Formula & Symmetry & Theory & Atomic volume [Å3/atom] & expt. \\
\hline
Na6 O4 Zn1 & P6$_{3}$mc & DFT (r2SCAN) & 12.9 & - \\
Ge1 Ni2 P1 Sr1 & P4/nmm & DFT (PBEsol) & 16.2 & - \\
Mn1 Ni2 Sb2 Sc1 & I-42d & DFT (r2SCAN) & 18.1 & - \\
Be1 O8 P2 Ti1 & C2 & DFT (r2SCAN) & 13.9 & - \\
Pt1 Rb2 S7 & P2$_{1}$/m & r²SCAN+rVV10 & 25.4 & - \\
TlI & Cmcm & DFT (PBE) & 42.5 & volume 38.86 Å³/atom (diffraction) \\
N3 Ta1 W2 & P4/mmm & DFT (r2SCAN) & 11.8 & - \\
CoV2O5F2 & C2/c & r²SCAN+U & 12.8 & - \\
Nb1 Sb2 Ti5 & P-4m2 & DFT (PBE) & 17.9 & - \\
NaBiF4 & P3 & DFT (r2SCAN) & 13.1 & - \\
magnesite (MgCO$_{3}$) & R-3c & r²SCAN+rVV10 & 9.2 & volume 9.30 Å³/atom (diffraction) \\
B2 Fe1 Rh5 Sc2 & P4/mbm & DFT (PBE) & 13.3 & volume 13.13 Å³/atom (diffraction) \\